{"compound": "BaMg2Sb2", "space_group": "P-3m1, no. 164", "system": "(0001) plane strained biaxially by +0.8%", "measured": "unstrained BaMg2Sb2 (P-3m1): volume = 31.92 Å³/atom (diffraction)", "method": "PBEsol", "volume [Å³ per atom]": 32}
{"compound": "cubic BP", "system": "under 20 GPa pressure", "measured": "BP (F-43m) at ambient pressure: band gap = 2.1 eV", "method": "GFN1-xTB (tight binding)", "theoretical band gap [eV]": 1.9}
{"compound": "Rb2NaRhF6", "space_group": "Fm-3m, no. 225", "method": "r2SCAN", "remark": "doubtful", "hole mass (harmonic mean over directions) [m_e]": 7.161}
{"compound": "GaInN2", "space_group": "R-3m, no. 166", "measured": "In0.5Ga0.5N (alloy, wurtzite, P63mc): band gap = 1.75 eV (film, 295 K, optical absorption)", "method": "PBEsol", "theoretical smallest direct gap [eV]": 0.623}
{"compound": "AgAl", "space_group": "Pmmn, no. 59", "method": "PBE+rVV10L", "density of states within about 0.2 eV of the Fermi level [states/eV per atom]": 0.243, "mean Fermi velocity [10⁵ m/s]": 9.330}
{"compound": "Hg4SeS3", "space_group": "P-43m, no. 215", "method": "Stillinger-Weber (force field)", "volume [Å³ per atom]": 26}
{"compound": "zinc-blende ZnS", "space_group": "F-43m, no. 216", "system": "+1.5% uniaxial deformation along [001]", "measured": "unstrained ZnS (F-43m): volume = 19.84 Å³/atom (diffraction)", "method": "PET-OMat-S (machine-learned potential)", "volume [Å³ per atom]": 20}
{"compound": "NaHF2", "space_group": "R-3m, no. 166", "system": "under 2 GPa pressure", "method": "GLLB-SC", "theoretical band gap [eV]": 13.4}